Simulation summary

compound & symmetry & case & functional & result & experimental value \\
\hline
Cu2GeMoO6 & Ima2 & - & r2SCAN & magnetic moment 0.00 Bohr magnetons per atom & - \\
Mg3O2(SeO3) & P-1 & - & r²SCAN+rVV10 & formation enthalpy -2.28 eV atom⁻¹ & - \\
RuSiO6 & Cm & - & r²SCAN+rVV10 & cell volume per atom 13.0 Å^3/atom & - \\
LaOsO4 (lanthanum osmium oxide) & P2_1/c & - & r2SCAN & maximum magnetic moment on an individual atom 1.13 μ_B; μ_0M_s 0.00 T; ferromagnetic stabilization energy relative to the lowest competing magnetic order -248 meV per magnetic atom & - \\
P2SI4 & Fdd2 & - & diffusion Monte Carlo on cohesion (with LDA's fixed nodes, against r²SCAN) & diffusion Monte Carlo correction to the cohesive energy -0.01 eV atom⁻¹ & - \\
MgBe2AlP3 (magnesium beryllium aluminum phosphide) & P6_3mc & - & r2SCAN & cell volume per atom 16.0 Å^3/atom & - \\
LiTi2VN4 & I-4m2 & double counting: following, bands: pbesol, kelvin: 600 & PBEsol+DMFT at 600 K, paramagnetic & charge gap of the paramagnetic DMFT solution 0.0 eV & - \\
Fe-Co-Ag compound FeCoAg2 & P4/mmm & - & r2SCAN & formation enthalpy 0.18 eV atom⁻¹ & - \\
Ca2SnTcO6 (calcium tin technetium oxide) & P2_1/c & - & HSE06 & magnetic moment 0.00 Bohr magnetons per atom & - \\
NiSb3O6 & Pbam & - & r²SCAN+U+rVV10 & formation enthalpy -1.45 eV atom⁻¹ & - \\
Li3PbTe (lithium lead telluride) & R-3m & - & r²SCAN+rVV10 & formation enthalpy -0.77 eV atom⁻¹ & - \\
MnPtSi & P-62m & - & r2SCAN & maximum magnetic moment on an individual atom 3.77 μ_B; μ_0M_s 0.00 T; unsigned degree of spin polarisation at E_F 0.00 %; ferromagnetic stabilization energy relative to the lowest competing magnetic order -13.2 meV per magnetic atom & MnPtSi (Pnma): saturation moment per atom = 0.9667 μB (powder, in a saturating field, 1.8 K, SQUID magnetometry) \\